With DFT-PBEsol, we obtain for tetragonal Au<sub>3</sub>AgCu<sub>2</sub> (P4/mmm) a lowest ω<sub>opt</sub>(Γ) (< 0 if imaginary) of 54.17 cm-1. Calculations on a neutral Ga-on-In antisite defect (site 2 of 3) in trigonal ordered In<sub>0.75</sub>Ga<sub>0.25</sub>As (P3m1) (32-atom cell) with CAM-B3LYP yield a calculated largest gap near E<sub>F</sub> of 2.527 eV and a calculated energy gap between occupied and unoccupied states of 2.527 eV. Experiment gives undoped In0.75Ga0.25As (alloy, F-43m) a band gap of 0.57 eV (12 K, band-to-band photoluminescence peak). Calculations on orthorhombic HfSn<sub>2</sub>GeO<sub>8</sub> (100) (Cmmm) (9.9 Å film) with DFT-r2SCAN yield an ionization energy of 7.22 eV. Calculations on ScTi2Ga4 (I4/mmm) with BEEF-vdW yield a DOS within ~0.2 eV of E<sub>F</sub> of 0.808 states/eV per atom.